DFT results

HSE03 run on strontium boride in Pm-3m, no. 221, (110) slab, 11.9 Å film finished: calculated bandgap energy = 0.0 eV; vs measured: bulk SrB6 (cubic hexaboride (CaB6 type), Pm-3m): band gap = 1.0 eV (20 K, ARPES)
optB88-vdW run on L12 NbZn3, neutral V_Nb defect, 32-atom cell, Zn-rich (remark: doubtful: it includes the strain energy of another functional's geometry) finished: defect formation enthalpy ΔH_f = 1.6 eV
LDA run on WMoTe2S2 in P3m1 (remark: doubtful: it includes the strain energy of another functional's geometry) finished: WMoTe4–WMoS4 mixing energy (P-6m2 endmembers as reference) = 55.07 meV per atom
PBEsol run on Cs2PbGeI2Br4 in I4/mmm, no. 139 finished: frequency of the highest optical mode at Γ in the computed cell = 157.4 1/cm
PBEsol run on L11 NiCu, (10-10) slab, 5.7 Å film finished: average nearest-neighbor distance = 2.409 Å, separation of the film's two opposite outermost atomic planes = 4.802 Å, minimum interatomic distance = 2.351 Å
LDA run on InSb in Pmmn (remark: doubtful) finished: calculated bandgap energy = 0.0 eV; vs measured: InSb (zincblende, F-43m): band gap = 0.18 eV (298 K)
RPBE run on titanium monosilicide in Cmmm, no. 65 (remark: doubtful: it includes the strain energy of another functional's geometry) finished: ΔE_f = -0.5 eV/atom; vs measured: TiSi (Pnma): formation enthalpy = -39.2 kcal/mol (298 K)
r2SCAN run on MoRu in P-6m2, (11-20) surface, 8.2 Å film finished: E_surf = 2.7 J/m^2